When monoclinic InGaO3 in C2/m (+1.6% biaxial strain in the (001) plane, other dimensions held) is calculated with PBEsol (remark: doubtful), the m_h* (harmonic average over directions) is 3.617 mₑ.

When the zirconium molybdenum oxide ZrMoO₄ in P2₁, #4 (under uniaxial strain of +4.5% in the [001] direction) is calculated with PET-OMAD-S (machine-learned potential), the energy relative to the unstrained structure is 11.45 meV atom⁻¹ and the uniaxial stress σ (positive in tension) is 7.619 GPa.

When TiTaAl₂ intermetallic in Amm2, #38 is calculated with LDA, the N(E) within ~0.4 eV of E_F is 0.652 states/eV per atom.

When the mercury zinc bismuth iodide HgZnBiI in P3m1, #156 is calculated with r²SCAN+D3(BJ), the average volume per atom is 35.3 Å³/atom.

When Cd2SSe in P4/mmm is calculated with PBEsol (remark: without LO-TO splitting), the highest optical phonon frequency at Γ is 204 cm-1.

When h-BN in P6₃/mmc, #194 (-1% equibiaxial strain in (0001)) is calculated with rev-vdW-DF2, the calculated lowest direct band-gap energy E_dir is 3.601 eV. Experiment gives BN (hexagonal (h-BN), P63/mmc) a smallest direct gap of 6.4 eV (film, 300 K, photocurrent spectroscopy).

We ran LDA on MnPd₂Al intermetallic in I4/mmm, #139 (remark: not the ground state) and found that its calculated E_gap is 0.00 eV.

When FePtNi intermetallic in P3m1, #156 is calculated with EAM (force field), the C44 is 44.56 GPa, the polycrystalline Poisson's ratio ν (Hill average) is 0.372, the longitudinal acoustic velocity (polycrystalline average) is 4.068 km s⁻¹, the isotropic aggregate V_S is 1.836 km s⁻¹ and the elastic Debye temperature θ_D is 268.2 K.